[PET-OMAD-S (machine-learned potential)] orthorhombic HfTiZr2O8 [#71], in the HfTiGe2O8 lattice (remark: without LO-TO splitting): highest optical phonon frequency at Γ = 953 cm^-1
[MACE-MPA-0 (machine-learned potential)] trigonal Ta2HfNbCo6Al2 [#156] (remark: without LO-TO splitting): highest optical phonon frequency at Γ = 407 cm^-1
[DFT (PBEsol)] monoclinic LiNbO3 [#12]: calculated direct gap Eg,dir = 3.578 eV; vs measured: LiNbO3 (R3c): smallest direct gap 4.3 eV (single crystal, 298 K, direct transition)
[DFT (PBEsol)] monoclinic Pt2Pb7Sn [#8], (001)-plane biaxial strain: +1%, cell clamped out of plane: ΔE vs. the undeformed cell = 2.211 meV per atom, average in-plane stress (tensile positive) = 1.329 GPa
[DFT (PBEsol)] rhombohedral MoSiC2 [#160], +2.4% (10-10) biaxial strain: density of states N(E) averaged over approximately EF ± 0.2 eV = 0.419 states/eV per atom, mean magnitude of the group velocity on the Fermi surface = 2.924 10⁵ m/s
[MACE-MPA-0 (machine-learned potential)] cubic AlP, +0.8% (111) biaxial strain: ΔE vs. the undeformed cell = 1.653 meV per atom, average in-plane stress (tensile positive) = 1.584 GPa
[GFN1-xTB (tight binding)] tetragonal SnSi2Ge3 [#119], -1.5% (001) biaxial strain: volume per atom = 24 Å³ per atom
[DFT (PBE)] monoclinic MgSbF5 [#14], +1.6% (010) biaxial strain: largest Sb–ligand distance in the first coordination shell = 2.328 Å, (010) out-of-plane strain = -1.137 %
[r2SCAN meta-GGA] SnZrO3 [Pm-3m], at 5 GPa: Voigt–Reuss–Hill shear modulus = 84.36 GPa, E_VRH = 220.7 GPa, elastic constant C11 = 364.5 GPa, elastic constant C12 = 104.8 GPa, elastic constant C44 = 62.77 GPa
[GFN1-xTB (tight binding)] rhombohedral ordered Sn0.5Ge0.5 [#166], -1.5% (0001) biaxial strain: ΔE vs. the undeformed cell = 4.310 meV per atom, average in-plane stress (tensile positive) = -1.602 GPa
[PBE+D3(BJ)] 2H-TaS2, external pressure of 1.5 GPa: volume per atom = 18 Å³ per atom; vs measured: TaS2 (P63/mmc) at ambient pressure: volume 19.18 Å³/atom (diffraction)
[DFT (PBE)] LaCo10Ga3 [Fmm2]: lattice parameter a = 11.27 Å, lattice parameter b = 11.36 Å, lattice constant c = 11.63 Å
[r²SCAN+D3(BJ)] monoclinic W3MoS2Te6 [#6], uniaxially strained by -1.2% along [100]: density of states N(E) averaged over approximately EF ± 0.4 eV = 0.231 states/eV per atom, ΔE vs. the undeformed cell = 1.717 meV per atom, uniaxial tensile stress (negative in compression) = -1.877 GPa
[r2SCAN meta-GGA] MoW2Se9 [Cmmm]: formation energy per atom = 0.1 eV atom⁻¹
[MACE-MPA-0 (machine-learned potential)] hexagonal Ta2NbV3N6 [#174], +3% (0001) biaxial strain: ΔE vs. the undeformed cell = 26.56 meV per atom, average in-plane stress (tensile positive) = 12.73 GPa
[DFT (PBE)] monoclinic Cs3La3Si2I4 [#9], -0.5% (001) biaxial strain: ΔE vs. the undeformed cell = 0.203 meV per atom, average in-plane stress (tensile positive) = -0.143 GPa